First-principles data

ZrSe3 (Cmcm), under 1 GPa
functional: HSE06+D3(BJ)
computed direct band gap: 1.251 eV

Rb2TiWN4 (I-4)
functional: SCAN+rVV10
computed direct band gap: 2.154 eV

SnAs4Se7 (P-3m1), [11-20] axis strained by +2.4%, remaining dimensions unchanged
functional: HSE06
computed direct band gap: 0.593 eV

β-quartz SiO2, +2.4% [0001] uniaxial strain
functional: M05-2X
computed direct band gap: 10.80 eV
measured: unstrained SiO2 (P42/mnm): optical gap = 8.75 eV (single crystal, 290 K, optical absorption threshold)